* rhombohedral BiOsCa₂O₆ (R-3), under biaxial strain of -3% in the (0001) plane: r2SCAN (remark: doubtful: two programs disagree under PBEsol) volume 13.5 Å³/atom
* trigonal Be₂HgS₂Te (P3m1): r2SCAN-L (remark: doubtful: it includes the strain energy of another functional's geometry) formation energy per atom -0.53 eV/atom
* tetragonal Mo₃W₂Ta (I4/mmm): HSE06 volume 15.9 Å³/atom
* tetragonal AuLiSr₂O₄ (P4/mmm): SevenNet-l3i5 (machine-learned potential) bulk modulus K 78 GPa
* triclinic PdS₂F₂ (P-1): r2SCAN+rVV10 directionally averaged hole effective mass (harmonic mean) 1.150 m0
* monoclinic Pb₅SrTe₆ (C2/m): PET-OMat-S (machine-learned potential) formation energy per atom -0.63 eV/atom
* monoclinic C₆At₆ (P2₁/c): r2SCAN+D3(BJ) Debye temperature Θ_D from the average sound velocity 133.8 K
* orthorhombic HfAs₂ (hafnium diarsenide) (Pnma): LAK mean density of states in a window of roughly ±0.4 eV centred on E_F 0.117 states/eV per atom
* cubic SeS₂ (selenium disulfide) (Pa-3): LDA (remark: doubtful: it includes the strain energy of another functional's geometry) total energy with respect to the R-3m structure 206.4 meV per atom
* tetragonal Ti₂La₂O₅Se₂ (I4/mmm): r2SCAN directionally averaged hole effective mass (harmonic mean) 0.576 m0, median photon energy of the optical transitions 5.366 eV
* Ba2WTiO6 (Fm-3m): HSE06 volume 12.9 Å³/atom
* ScNi2Zn (P4/mmm): HSE06 lowest ω_opt(Γ) (< 0 if imaginary) 148.2 cm^-1
* MoSn2 (Fddd): PET-OMat-S (machine-learned potential) formation energy per atom 0.01 eV/atom
* rocksalt indium nitride, lattice parameters set to HfN values: r2SCAN calculated band gap 1.18 eV [lab value: unstrained InN (P63mc): band gap = 0.7 eV (300 K, direct)]
* orthorhombic Sn₅STe₄ (Imm2), +3% equibiaxial strain in (100), other strain components zero: r2SCAN mean nearest-neighbour (NN) spacing 2.959 Å, distance from tin to the closest atom in its first coordination shell 2.732 Å, longest center-to-vertex distance in the Sn coordination polyhedron 3.816 Å
* hexagonal CrV₂N (P6₃/mmc): r2SCAN (remark: doubtful: a missing or small moment may come from starting with too little spin, or none) mean density of states in a window of roughly ±0.2 eV centred on E_F 0.977 states/eV per atom
* tetragonal CuRuCo₅ (I4mm): SevenNet-0 (machine-learned potential) (remark: without LO-TO splitting) maximum zone-center phonon frequency (no LO-TO splitting) 238 cm^-1
* tetragonal ZnHg₂CdTe₄ (I-4), +1.6% equibiaxial strain in (001), other strain components zero: HSE06 mean nearest-neighbour (NN) spacing 2.765 Å, distance from cadmium to the closest atom in its first coordination shell 2.864 Å, longest center-to-vertex distance in the Cd coordination polyhedron 2.864 Å
* monoclinic Ga₃InN₃Sb (Cm), under biaxial strain of -1.2% in the (001) plane: AM05 (remark: doubtful) energy relative to the unstrained structure 1.428 meV per atom
* hexagonal SnTe₂ (tin ditelluride) (P6₃mc), under biaxial strain of -3% in the (0001) plane: r2SCAN-L mean density of states in a window of roughly ±0.2 eV centred on E_F 0.359 states/eV per atom
* C2H3HgClN (P21/m): PBEsol+D3 calculated band gap 0.00 eV
* cubic ZrBa₆O₈ (Fm-3m): rigid-ion Morse (force field) volume 21.1 Å³/atom
* tetragonal CoFeTi₂ (P4/mmm): PBEsol lowest ω_opt(Γ) (< 0 if imaginary) 159.1 cm^-1
* triclinic C₁₆H₁₀CdN₄O₂ (P-1): rVV10 (remark: without LO-TO splitting) maximum zone-center phonon frequency (no LO-TO splitting) 3119 cm^-1
* WC-type zirconium monotelluride, -1.2% [11-20] uniaxial strain: r2SCAN volume 24.1 Å³/atom [lab value: unstrained ZrTe (P-6m2): volume = 23.68 Å³/atom (diffraction)]
* Cs2SnGeI6 (R3m), +2% uniaxial strain along [11-20]: PBEsol a 8.475 Å, lattice constant c 41.22 Å, theoretical density 4.680 g/cm^3, mean nearest-neighbour (NN) spacing 3.198 Å, distance from tin to the closest atom in its first coordination shell 3.037 Å, longest center-to-vertex distance in the Sn coordination polyhedron 3.092 Å
* monoclinic C₄H₁₀Se (P2₁): r2SCAN+D3(BJ) volume 9.3 Å³/atom
* Tl4IrS4 (C2/m): vdW-DF-cx (remark: doubtful: it includes the strain energy of another functional's geometry) formation energy per atom -0.36 eV/atom
* monoclinic AlMo₈ (C2/m): TM volume 15.5 Å³/atom
* monoclinic WHfS₂Se₂ (Cm): rVV10 lowest ω_opt(Γ) (< 0 if imaginary) 62.10 cm^-1
* ferrocene (C₁₀H₁₀Fe) (P2₁/c), pressure: 2 GPa: HSE06+D3(BJ) (remark: without LO-TO splitting) maximum zone-center phonon frequency (no LO-TO splitting) 3306 cm^-1 [lab value: C10H10Fe (P21/c) at ambient pressure: highest zone-centre phonon = 3101 cm⁻¹ (single crystal, 295 K, ATR-FTIR)]
* monoclinic C₆H₂F₄O₂ (P2₁/c): rVV10 volume 10.4 Å³/atom